MgGeO<sub>2</sub> in P4/nmm, no. 129
functional: LDA
average volume per atom: 12.7 Å^3/atom

tetrataenite (NiFe)
functional: GGA-PBEsol
average volume per atom: 10.8 Å^3/atom
experimental value: volume 11.49 Å³/atom (diffraction)

CsTlF<sub>3</sub> in Fm-3m, no. 225, ε<sub>biax</sub> = -1% in the (001) plane
functional: PET-MAD-S 1.6 (machine-learned potential)
average volume per atom: 21.5 Å^3/atom

Hf<sub>4</sub>CoIr<sub>3</sub>Sb<sub>4</sub> in P-43m, no. 215, under uniaxial strain of -1.5% in the [111] direction
functional: r²SCAN
average volume per atom: 20.0 Å^3/atom